Calculated properties

SrNb2O6 (Pnma)
functional: hybrid DFT (HSE06)
computed smallest direct gap: 4.44 eV
experiment: SrNb2O6 (P21/c): band gap = 4.18 eV (powder, UV-vis diffuse reflectance absorption edge)